DFT-r2SCAN run on LiBe4AlN4 (P2/m) finished: net magnetization = 0.00 μB/atom
the Bethe-Salpeter equation (on r2SCAN's bands) run on Ba2Ca(O2)3 (C2/c), gap: HSE06 finished: BSE binding energy of the lowest singlet exciton = 0.864 eV, singlet–triplet energy gap ΔEST = 956.5 meV
DFT-r2SCAN run on Bi2MgZrO6 (R3) finished: calculated minimum direct band gap = 3.67 eV
DFT-r2SCAN run on Ruddlesden-Popper Sr2TiO4 (I4/mmm) finished: mass density = 5.01 g/cm³, energy relative to competing phases = -11 meV per atom, cohesive energy per atom = 6.15 eV/atom [experiment: density = 4.7 g/cm³]
r2SCAN+rVV10 run on NaBiF6 (R-3) finished: electron DOS mass = 1.21 m₀, smallest principal value of the conduction-band effective mass tensor = 1.27 m₀, electron effective mass in the heaviest direction = 1.28 m₀, valence-band DOS effective mass = 36.00 m₀, hole effective mass in the lightest direction = 12.83 m₀, splitting between the top two valence bands at the VBM = 0.00 eV
DFT-r2SCAN run on NiP (Cmc2_1) finished: mass density = 6.08 g/cm³, energy relative to competing phases = 45 meV per atom, cohesive energy per atom = 4.46 eV/atom, density of states at the Fermi level = 0.37 per eV per atom
golden rule with model ε(q) on k·p from HSE with spin-orbit coupling, exact exchange interpolated by composition run on −1.5%-strained GaIn3As4 finished: log₁₀ of the direct e-e-h Auger–Meitner coefficient Cn = -28.33 cm⁶/s
DFT-r2SCAN run on Na5InO4 (Pmmn) finished: stabilisation energy of the self-trapped hole relative to the delocalised hole = 0.54 eV, energy of the self-trapped hole level above the valence band maximum = 1.46 eV
VASP (PBEsol with hybrid band edges) run on zinc-doped GaSb containing 40 mol% AlSb, with a dopant concentration of 10^19.5 cm⁻³, after growth in 10^−3 bar of hydrogen at 700 °C and anion share 0.5 followed by annealing at 350 °C finished: log10 of the free hole concentration p in cm⁻³ = 19.50, acceptor ionization energy EA = 0.0198 eV, solid solubility as log10(atoms/cm³) = 20.09, chemical-potential supersaturation = -0.268 eV
DFT-PBE run on hcp Y(10-12) surface (P6_3/mmc) finished: vacuum work function = 2.84 eV [experiment: Y (hcp, P63/mmc): work function = 3.1 eV (polycrystal)]
DFT-r2SCAN run on ErAcAl4 (P6/mmm) finished: ΔHf = -0.48 eV/atom
r2SCAN, with faces that a learned potential relaxed and DFT didn't run on SrLa3Ga4Al2 (Pmmn) finished: formation energy of a 5 nm nanoparticle from MLIP-relaxed slabs (no DFT relaxation) = -0.455 eV/atom
band-to-band tunnelling in the simulated diode, from HSE06-matched PBE bands run on 1.1 µm layer of doped (1 × 10¹⁵/cm³) InP finished: base-10 logarithm of the tunnel current density at breakdown = -14.4 A/cm²
Our DFT code (PBEsol) run on WSe2: monolayer WSe2 with 3 Si added and 2 Se removed, structure c24371 finished: energy relative to the starting structure = -1.51 eV
DFT-PBE run on CaHf2Ge2H(0 0 1) surface (P-4m2) finished: specific surface energy = 0.23 J/m²
VASP (PBEsol with hybrid band edges) run on CuI with 10% CuBr, doped with 10^15 cm⁻³ S, grown at 200 °C with anion share 0.68 finished: log10 of the free hole concentration p in cm⁻³ = 18.38, acceptor ionization energy EA = 0.354 eV, log10 of the compensating charge density in e/cm³ = 16.75, solid solubility as log10(atoms/cm³) = 16.55, chemical-potential supersaturation = -0.0733 eV
DFT-PBEsol run on cation-initiated AlGaAs2-on-Ga3InAs4 heterostructure containing Te–Zn atom pairs, with the substrate under +1% strain finished: magnitude of ε_barrier = 2.77 %
DFT-r2SCAN run on BaCu4S3 (Cmcm) finished: mass density = 5.57 g/cm³, energy relative to competing phases = 52 meV per atom, cohesive energy per atom = 4.05 eV/atom
r2SCAN+rVV10 run on Cd4GeSe6 (Cc) finished: V/N = 26.4 Å^3/atom [experiment: volume = 26.27 Å³/atom (293 K, diffraction)]
DFT-HSE06 run on Y2Te3 (Fddd) finished: calculated minimum direct band gap = 1.17 eV
r2SCAN+rVV10 run on PdTaNbS6 (Cm) finished: net magnetization = 0.00 μB/atom
VASP (mBJ) run on 6-µm-thick 2H-BN drift layer doped to 1 × 10¹⁶ cm⁻³ (remark: an upper limit) finished: base-10 logarithm of the tunnel current density at breakdown = -20 A/cm²
DFT-r2SCAN run on TiNbC2 (R-3m) finished: V/N = 10.7 Å^3/atom
LDA against the same structure run on CoSn-type PtTl, compare: structure finished: LDA energy above the lower-energy polymorph in the trial report = -5 meV per atom
r2SCAN+rVV10 run on Cs2CuAuS2(0 1 0) surface (C2/m) finished: specific surface energy = 0.28 J/m²
r2SCAN+rVV10 run on Li2OsO5 (I4mm) finished: mass density = 4.61 g/cm³, cohesive energy per atom = 4.73 eV/atom
DFT-HSE06 run on CsICl2 (R-3m) finished: calculated band gap = 3.27 eV
r2SCAN+rVV10 run on Ra3BiN (Pm-3m) finished: V/N = 36.9 Å^3/atom
Our DFT code (PBEsol) run on TiN: the TiN(001) surface with 1 O, 1 Si, 2 Ti and 2 H added, and 1 N removed, structure 1ecb59 finished: energy relative to the starting structure = -1.67 eV
PBEsol ΔSCF, scaled to measurement run on SrHI (P4/nmm) finished: E_abs(Ce³⁺, lowest 4f→5d) = 2.98 eV, emission energy Eem of the 5d → 4f transition of Ce³⁺ = 2.49 eV
DFT-r2SCAN run on Y2O2(CO3) (Cm) finished: ΔHf = -3.00 eV/atom
r2SCAN+rVV10 run on HfBr2F2 (P4/mmm) finished: ΔHf = -2.74 eV/atom